Computed values

According to r2SCAN, the (100) surface of CaPd4Al [Cmmm] has a surface formation energy of 1.36 J/m².
At the RPA, on RPBE's structures level, a (010) slab of Mg2Nb3N5 [C2/m] (sites: 1) shows a RPA adsorption energy of H of -0.09 eV.
At the RPBE level, YGe3 [Cmcm] shows a H adsorption energy (RPBE) of -0.08 eV.
At the r²SCAN+U level, Nd2NiO4 [I4/mmm] shows a cell volume per atom of 12.9 Å^3/atom. Experiment gives it a volume of 12.96 Å³/atom (diffraction).
According to HSE06, BiAl(BO3)2 [R-3c] has a computed band-gap energy of 5.53 eV.
According to r2SCAN, a (210) slab of PtSi2 [Fm-3m] has a vacuum work function of 4.94 eV.
According to r²SCAN+rVV10, K3Ir9In3Sn8 [R-3m] has a bulk modulus of 52 GPa.
At the HSE06 level, CsLiAl4Sb2Te4 [P1] shows a computed E_g^dir of 1.86 eV and a computed electronic band gap E_g with SOC included of 1.72 eV.
According to r²SCAN, against HSE06's band edges, the point defect B_Si in KTaSi2O7 [P4/mbm] has an acceptor level position above E_v of 1.49 eV and an energy separation between the deepest defect level and the nearest band edge of 1.49 eV.
According to r2SCAN, W3Mo2N6 [P6_3/mcm] has a mass per unit volume of 11.86 g/cm³, a signed distance to the hull of all other phases (positive above) of 93 meV atom⁻¹, an atomization energy per atom of 6.26 eV atom⁻¹ and a DOS at E_F of 0.05 per eV per atom.
At the PBEsol level, Sn4SbTe2 [R-3m] shows a cell volume per atom of 31.6 Å^3/atom.
According to r²SCAN+rVV10, Ca4PdSe3 [R-3m] has an enthalpy of formation of -1.82 eV atom⁻¹.